Simulation summary

When PtNiFe$_2$B$_4$ (Pm) ((001) plane strained biaxially by -3%) is calculated with DFT (r2SCAN) (remark: doubtful), the volume is 8.6 Å³ per atom. We ran DFT (PBEsol) on Pb$_2$SSe (R-3m) and found that its volume is 27.0 Å³ per atom. We ran DFT (r2SCAN) on Al$_3$InAs$_4$ (P2/m) and found that its volume is 19.5 Å³ per atom. We ran DFT (PBEsol) on FeRbF$_4$ (P4/mmm) ((001) plane strained biaxially by +2%) and found that its volume is 16.6 Å³ per atom. In experiments on unstrained FeRbF4 (Pbcm), the volume is 15.10 Å³/atom (diffraction). When rock-salt BaO is calculated with revTPSS, the volume is 21.8 Å³ per atom. When HfTiCN (R3m) (uniaxial [0001] strain of +3%) is calculated with DFT (r2SCAN), the volume is 11.2 Å³ per atom. We ran DFT (PBEsol) on Ta$_2$VC$_3$ (P-3m1) and found that its volume is 10.3 Å³ per atom. We ran MACE-MPA-0 (machine-learned potential) on CSi3O8 (Fmm2) and found that its volume is 15.7 Å³ per atom. We ran DFT (PBEsol) on HfGeSiO$_6$ (P2) and found that its volume is 18.0 Å³ per atom. When Al$_4$Se$_3$ (R-3m) is calculated with rev-vdW-DF2, the volume is 20.2 Å³ per atom. We ran DFT (PBE) on Hg$_2$K (Imma) (uniaxial [100] strain of -1.2%) and found that its volume is 34.4 Å³ per atom. In the lab, unstrained Hg2K (Imma) shows a volume of 30.55 Å³/atom (diffraction). We ran DFT (PBEsol) on C14 ZrMn2 (P63/mmc) and found that its volume is 13.8 Å³ per atom. We ran GFN1-xTB (tight binding) on SnSi$_5$Ge$_6$ (Pmm2) and found that its volume is 23.8 Å³ per atom. When Sn2HfS6 (P-3m1) is calculated with PET-OMAD-S+D3(BJ) (machine-learned potential), the volume is 20.8 Å³ per atom. We ran DFT-LDA on MgSnS2 (P4/nmm) (at 2 GPa) and found that its volume is 21.6 Å³ per atom. When CdSnSb2 (I-42d) (+1.5% biaxial strain in the (001) plane) is calculated with DFT (PBEsol), the volume is 34.3 Å³ per atom. We ran DFT-LDA on CdZn2SSe2 (P3m1) and found that its volume is 22.8 Å³ per atom. When FeMgO$_3$ (R-3) is calculated with DFT (PBE), the volume is 9.7 Å³ per atom. When Li2AgGe (Fm-3m) is calculated with DFT (PBEsol), the volume is 14.8 Å³ per atom. Experiment gives Li2AgGe (R-3m) a volume of 15.20 Å³/atom (150 K, diffraction). When MgCa$_3$O$_4$ (P4/mmm) is calculated with DFT (PBEsol), the volume is 12.7 Å³ per atom. When InPd$_5$As (P4/mmm) is calculated with PET-MAD-S 1.6 (machine-learned potential), the volume is 16.1 Å³ per atom. We ran GFN1-xTB (tight binding) on W3SnS4Se4 (Pmm2) (remark: doubtful: it relaxed to a cell whose proportions differ from the given one's by over 8%) and found that its volume is 18.5 Å³ per atom. We ran MACE-MPA-0 (machine-learned potential) on CuFeRe$_2$ (Pmm2) (uniaxial [001] strain of -3.6%) and found that its volume is 13.3 Å³ per atom. We ran DFT (PBEsol) on AlGaSc$_2$O$_6$ (P-6m2) (uniaxial [1-100] strain of -1.5%) and found that its volume is 10.6 Å³ per atom.